Calculated properties

r²SCAN+D3(BJ)-ATM+SOC predicts that Ru₄Nb₅Hf₃ in I4/mmm, no. 139 (ε_[001] = +1%, uniaxial) has a volume of 17.2 Å³/atom.
SevenNet-l3i5 (machine-learned potential) predicts that Ti3W5 in C2 has a shear modulus (Hill average) of 50.74 GPa, a Young's modulus (Hill average) of 140.5 GPa, a Poisson's ratio (Hill average) of 0.384, a longitudinal speed of sound in a polycrystal of 4.431 km/s, a transverse speed of sound in a polycrystal of 1.920 km/s and an elastic Debye temperature of 256.1 K.
MACE-MPA-0 (machine-learned potential) gives ZnCuAgGeTe₄ in I4̄, no. 82 (+1.5% (001) biaxial strain) a lowest optical phonon at the zone centre (negative if imaginary) of 40.00 cm⁻¹.
r²SCAN+rVV10 gives Al₄Sb₃As in R3̄m, no. 166 a formation energy of -0.03 eV/atom.
vdW-DF3-opt1 predicts that Ba4Sn2SeS7 in P1 has a formation energy of -1.57 eV/atom.
SevenNet-l3i5 (machine-learned potential) gives AgYSi in P6̄m2, no. 187 a formation energy of -0.51 eV/atom.
SevenNet-0 (machine-learned potential) gives La3NiAl5 in P-62m a shear modulus (Hill average) of 23.70 GPa, a Young's modulus (Hill average) of 63.10 GPa, an elastic constant C11 of 81.38 GPa, an elastic constant C12 of 46.13 GPa, an elastic constant C13 of 50.78 GPa and an elastic constant C33 of 110.0 GPa.
DFT (r2SCAN) gives MgLa2FeO6 in R-3 (remark: doubtful) a formation energy of -2.95 eV/atom.
r²SCAN+SOC gives Ru₄TaTi₃ in P4/mmm, no. 123 a density of states within about 0.2 eV of the Fermi level of 0.383 states/eV per atom.
AM05 predicts that AlPtV₆ in Pm3̄, no. 200 has a volume of 13.4 Å³/atom.
PET-MAD-S 1.6 (machine-learned potential) predicts that Sc₂TeS in P6₃/mmc, no. 194 has a lowest optical phonon at the zone centre (negative if imaginary) of 81.61 cm⁻¹.
hybrid DFT (HSE06) predicts that MgSiO3 in R32 has a volume of 8.6 Å³/atom. Experimentally, MgSiO3 (Pbca) has a volume of 10.39 Å³/atom (diffraction).
DFT (r2SCAN) predicts that scheelite-type VLuO₄ in I4₁/a, no. 88 (-0.5% (110) biaxial strain) has an energy relative to the unstrained cell of 0.433 meV/atom and a mean in-plane stress, positive in tension of -1.218 GPa.
DFT (r2SCAN) gives ZnPb₃STe₃ in R3m, no. 160 (same cell size and shape as Pb₃CdSTe₃) a mean distance to the nearest neighbour of 2.977 Å and a mean distance from the Zn site to its 6 nearest neighbours of 3.018 Å.
DFT (PBEsol) predicts that Sc₂ZnGeN₄ in I4̄, no. 82 (same cell size and shape as ZnSc₂SnN₄) has a lowest optical phonon at the zone centre (negative if imaginary) of 158.0 cm⁻¹.
DFT (PBEsol) gives VAlO₄ in P2/c, no. 13 an electron effective mass of 1.90 m_e.
hybrid DFT (HSE06) predicts that BaCuZnIn in R3m (remark: doubtful: it includes the strain energy of another functional's geometry) has a formation energy of -0.22 eV/atom.
PET-MAD-S 1.6 (machine-learned potential) gives CuO in P4₂/mmc, no. 131 (ε_[001] = -1.2%, uniaxial) an energy relative to the unstrained cell of 1.291 meV/atom and a uniaxial stress, positive in tension of -3.236 GPa.
HSE12s gives Ca₆La₃SrBa₂ in I4mm, no. 107 a density of states within about 0.4 eV of the Fermi level of 1.265 states/eV per atom and an energy of mixing from BaSr2Ca3 and BaLa2Ca3 in the P4/mmm structure of 12.58 meV/atom.
DFT (LDA) gives hcp Cd (ε_[112̄0] = -1.5%, uniaxial) a density of states within about 0.2 eV of the Fermi level of 0.250 states/eV per atom, a Drude plasma energy (mean over directions) of 8.128 eV, a resistivity times mean free path, ρλ (mean over directions) of 11.52 10⁻¹⁶ Ω m² and a uniaxial stress, positive in tension of -1.119 GPa.
hybrid DFT (HSE06) gives MgVO3 in Cmcm (-2% uniaxial strain along [001]) a longest distance from V to its first shell of neighbours of 1.636 Å and a mean transverse strain of 0.441 %.
TM predicts that Sn₂Hf₂Se₅S₃ in Cm, no. 8 (remark: doubtful: it includes the strain energy of another functional's geometry) has an energy of mixing from HfSnS4 and HfSnSe4 in the P3m1 structure of -3.286 meV/atom.
PBEsol+DMFT gives TiSiC₂ in P4̄m2, no. 115 (ε_[110] = -1%, uniaxial) a calculated band gap of 0.53 eV.
DFT (r2SCAN) predicts that Si3GeC6 in Cm (+1.5% biaxial strain in the (100) plane) (remark: without LO-TO splitting) has a highest zone-center phonon of 950 cm-1.
DFT (r2SCAN) predicts that Bi₂EuLi₃S₆ in C2/m, no. 12 has a volume of 21.5 Å³/atom.
hybrid DFT (HSE06) predicts that MnRb₂F₄ in I4/mmm, no. 139 (remark: doubtful: two programs disagree under PBEsol) has a largest spin moment on one atom of 4.445 μB.
DFT (PBEsol) gives SnMnZn in P4/nmm, no. 129 (remark: not the ground state) a bulk modulus of 97 GPa.
rVV10 gives C₂Cl₄S₂ in P2₁/c, no. 14 a formation energy of -0.08 eV/atom.
hybrid DFT (HSE06) gives Sn3TaC in Pm-3m a bulk modulus of 103 GPa.
PET-OMat-S (machine-learned potential) gives HfPt2Ag in I4/mmm an elastic constant C44 of 103.9 GPa, a Poisson's ratio (Hill average) of 0.313, a longitudinal speed of sound in a polycrystal of 4.210 km/s, a transverse speed of sound in a polycrystal of 2.197 km/s and an elastic Debye temperature of 285.7 K.
DFT (r2SCAN) predicts that WZrTa₂C₃ in R3m, no. 160 (same cell size and shape as Ta₂NbWC₃) has a resistivity from phonons at 300 K (in the basal plane) of 75.12 μΩ cm, a resistivity from phonons at 300 K (along c) of 65.93 μΩ cm, an electron-phonon coupling constant λ of 0.560 and an electrons' mean free path at 300 K of 3.330 nm.
hybrid DFT (HSE06) predicts that Al4SiC4 in P63mc (+0.75% biaxial strain in the (0001) plane) has a lowest optical phonon at the zone centre (negative if imaginary) of 84.70 cm⁻¹.